When Ag substituting for Au in AuCu2 (space group I4/mmm) (6.25% Ag) is calculated with DFT (r2SCAN) (remark: doubtful: the k-mesh, or the interpolation on it, may be too coarse), the unit-cell edge length a is 3.080 angstrom and the length of lattice vector c is 8.549 angstrom.
We ran r2SCAN+rVV10 on Re at the Bi position (Re_Bi) in tetradymite-type Bi₂Se₂Te (site fraction 1/14) and found that its unit-cell edge length a is 4.214 angstrom, its length of lattice vector c is 29.48 angstrom, its mean distance between the dopant and its 6 nearest neighbours is 2.667 angstrom and its relative change in volume per atom is -2.144 %.
When defect chalcopyrite cobalt thiogallate is calculated with DFT (r2SCAN), the unit-cell edge length a is 5.275 angstrom and the length of lattice vector c is 10.40 angstrom. Experimentally, it has a = 5.254, c = 10.393 Å (α).
We ran DFT (r2SCAN) on Zr substituting for Ti in TiAuAl (space group F-43m) (1 in 8) and found that its unit-cell edge length a is 6.099 angstrom, its mean distance between the dopant and its 4 nearest neighbours is 2.694 angstrom and its relative change in volume per atom is 1.505 %.
When Bi at the Ge position (Bi_Ge) in Nb₂Mn₃Ge (space group No. 194) (with 25% bismuth) is calculated with DFT (PBEsol), the unit-cell edge length a is 4.876 angstrom, the length of lattice vector c is 8.013 angstrom, the mean distance between the dopant and its 6 nearest neighbours is 2.614 angstrom and the relative change in volume per atom is 3.253 %.
We ran DFT (r2SCAN) on Hf₂Se₃ (space group No. 11) and found that its unit-cell edge length a is 6.721 angstrom, its lattice constant b is 3.765 angstrom, its length of lattice vector c is 9.444 angstrom, its theoretical density is 8.496 g/cc, its mean nearest-neighbor separation is 2.666 angstrom and its β (conventional cell) is 103.7 deg.
When WMo₂Cr (space group No. 216) is calculated with DFT (r2SCAN), the unit-cell edge length a is 6.184 angstrom, the theoretical density is 12.01 g/cc, the mean nearest-neighbor separation is 2.678 angstrom and the smallest interatomic separation is 2.678 angstrom.
When Sb at the S position (Sb_S) (site 2 of 3) in Hf₃Sn₂S₃Se₇ (space group No. 156) (site fraction 1/9) is calculated with r2SCAN+D3(BJ), the unit-cell edge length a is 3.753 angstrom, the length of lattice vector c is 30.66 angstrom, the mean distance between the dopant and its 3 nearest neighbours is 2.866 angstrom and the relative change in volume per atom is 0.396 %.
We ran DFT (r2SCAN) on TaW (space group No. 2) and found that its unit-cell edge length a is 5.352 angstrom, its lattice constant b is 5.598 angstrom, its length of lattice vector c is 9.534 angstrom, its theoretical density is 18.01 g/cc, its mean nearest-neighbor separation is 2.746 angstrom and its smallest interatomic separation is 2.716 angstrom.
When IrCo2Ni (space group P4/mmm) is calculated with DFT (r2SCAN), the unit-cell edge length a is 3.593 angstrom and the length of lattice vector c is 3.672 angstrom.
We ran DFT (r2SCAN) on Ti at the La position (Ti_La) in Rb₂LaBiS₄ (space group No. 10) (site fraction 1/4) and found that its unit-cell edge length a is 7.240 angstrom, its lattice constant b is 4.166 angstrom, its length of lattice vector c is 8.028 angstrom, its mean distance between the dopant and its 6 nearest neighbours is 2.603 angstrom and its relative change in volume per atom is -3.339 %.
We ran DFT (r2SCAN) on Pb at the Al position (Pb_Al) in Ga₃AlBAs₅ (space group No. 44) (site fraction 1/5) and found that its unit-cell edge length a is 3.891 angstrom, its lattice constant b is 3.901 angstrom, its length of lattice vector c is 27.91 angstrom, its mean distance between the dopant and its 4 nearest neighbours is 2.658 angstrom and its relative change in volume per atom is 1.573 %.
We ran DFT (r2SCAN) on antiperovskite Co₃AlC and found that its unit-cell edge length a is 3.686 angstrom.
We ran DFT (PBEsol) on MgAg₁₄Al (space group No. 38) and found that its unit-cell edge length a is 9.265 angstrom, its lattice constant b is 5.943 angstrom and its length of lattice vector c is 9.676 angstrom.
We ran DFT (PBEsol) on a (001)-oriented film of La₅RuTe₄ (approximately 10 Å thick, indexed in the unit cell of the ordered structure) and found that its unit-cell edge length a is 9.928 angstrom, its mean nearest-neighbor separation is 2.943 angstrom and its distance between the outermost atomic planes is 6.613 angstrom.
We ran DFT (r2SCAN) on Ba₂CaIn₂Sb₄ (space group No. 12) and found that its unit-cell edge length a is 17.03 angstrom, its lattice constant b is 5.151 angstrom, its length of lattice vector c is 7.362 angstrom, its theoretical density is 5.652 g/cc, its mean nearest-neighbor separation is 3.083 angstrom and its β (conventional cell) is 110.2 deg.
We ran DFT (r2SCAN) on Ti₂MoBi (space group No. 123) and found that its unit-cell edge length a is 3.479 angstrom and its length of lattice vector c is 5.971 angstrom.
When Hf at the vanadium position (Hf_V) in VCo₃ (space group No. 221) (with 12.5% hafnium) is calculated with DFT (r2SCAN), the unit-cell edge length a is 3.500 angstrom, the mean distance between the dopant and its 12 nearest neighbours is 2.553 angstrom and the relative change in volume per atom is 2.126 %.
We ran DFT (r2SCAN) on AgIn₅ (space group No. 123) and found that its unit-cell edge length a is 3.240 angstrom, its length of lattice vector c is 13.92 angstrom, its theoretical density is 7.749 g/cc, its mean nearest-neighbor separation is 3.130 angstrom and its smallest interatomic separation is 3.019 angstrom.
We ran DFT (r2SCAN) on AuCu₂Sn₄ (space group No. 166) and found that its unit-cell edge length a is 4.372 angstrom, its length of lattice vector c is 26.92 angstrom, its theoretical density is 8.929 g/cc, its mean nearest-neighbor separation is 2.716 angstrom and its smallest interatomic separation is 2.659 angstrom.
When Na at the Cd position (Na_Cd) in wurtzite-stannite Cu₂CdSiSe₄ (site fraction 1/4) is calculated with DFT (r2SCAN), the unit-cell edge length a is 8.073 angstrom, the lattice constant b is 6.788 angstrom, the length of lattice vector c is 6.580 angstrom, the mean distance between the dopant and its 4 nearest neighbours is 2.765 angstrom and the relative change in volume per atom is 0.553 %.
When SrVP2O8 (space group C2/m) is calculated with DFT (PBEsol), the unit-cell edge length a is 7.991 angstrom, the lattice constant b is 5.196 angstrom and the length of lattice vector c is 7.301 angstrom.
When Fe at the Cu position (Fe_Cu) in TaCo₄Cu (space group No. 216) (site fraction 1/4) is calculated with DFT (r2SCAN), the unit-cell edge length a is 6.619 angstrom, the mean distance between the dopant and its 16 nearest neighbours is 2.784 angstrom and the relative change in volume per atom is 0.106 %.
We ran DFT (r2SCAN) on P at the S position (P_S) in Cd₃SSe₂ (space group No. 9) (site fraction 1/6) and found that its unit-cell edge length a is 7.410 angstrom, its lattice constant b is 12.79 angstrom, its length of lattice vector c is 7.434 angstrom, its mean distance between the dopant and its 4 nearest neighbours is 2.514 angstrom and its relative change in volume per atom is 0.029 %.
We ran DFT (PBEsol) on Ni at the Co position (Ni_Co) (next to 4 Co and 8 Fe) in Fe₄Co₃Pd (space group No. 139) (site fraction 1/12) and found that its unit-cell edge length a is 3.801 angstrom, its length of lattice vector c is 12.82 angstrom, its mean distance between the dopant and its 12 nearest neighbours is 2.509 angstrom and its relative change in volume per atom is -0.103 %.
When Fe₃CoSi₄ (space group No. 146) is calculated with DFT (PBEsol), the unit-cell edge length a is 6.221 angstrom and the length of lattice vector c is 7.647 angstrom.
We ran DFT (r2SCAN) on Pt at the Pd position (Pt_Pd) (site 2 of 2) in Fe₃Pd₂ (space group No. 123) (with 25% platinum) and found that its unit-cell edge length a is 2.750 angstrom, its length of lattice vector c is 17.74 angstrom, its mean distance between the dopant and its 12 nearest neighbours is 2.693 angstrom and its relative change in volume per atom is 0.344 %.
We ran DFT (r2SCAN) on Ga at the Zn position (Ga_Zn) (8-fold site) in Ca₄Zn₃Sn (space group No. 166) (site fraction 1/12) and found that its unit-cell edge length a is 5.226 angstrom, its length of lattice vector c is 25.79 angstrom, its mean distance between the dopant and its 8 nearest neighbours is 3.174 angstrom and its relative change in volume per atom is -0.113 %.
When Ag at the Al position (Ag_Al) (site 1 of 3) in Al₄CO₄ (aluminium tetraoxycarbide) (space group No. 36) (site fraction 1/24) is calculated with DFT (PBEsol), the unit-cell edge length a is 5.805 angstrom, the lattice constant b is 8.687 angstrom, the length of lattice vector c is 9.081 angstrom, the mean distance between the dopant and its 4 nearest neighbours is 2.108 angstrom and the relative change in volume per atom is 1.943 %.
When AgTe₃I (space group No. 53) is calculated with DFT (r2SCAN), the unit-cell edge length a is 16.45 angstrom, the lattice constant b is 4.966 angstrom and the length of lattice vector c is 8.892 angstrom. Experiment gives AgTe3I (Pmna) a = 16.23, b = 4.696, c = 8.805 Å (diffraction, on the paper's own axes).
When Cd substituting for In (4-fold site) in Pd3In7 (space group Im-3m) (1 in 28) is calculated with DFT (r2SCAN), the unit-cell edge length a is 9.506 angstrom, the mean distance between the dopant and its 4 nearest neighbours is 2.820 angstrom and the relative change in volume per atom is -0.203 %.
When TlAu₃O₆ (space group No. 12) is calculated with HSE06+D3, the unit-cell edge length a is 10.62 angstrom, the lattice constant b is 6.703 angstrom, the length of lattice vector c is 4.104 angstrom, the theoretical density is 10.39 g/cc, the mean nearest-neighbor separation is 2.000 angstrom and the β (conventional cell) is 102.9 deg.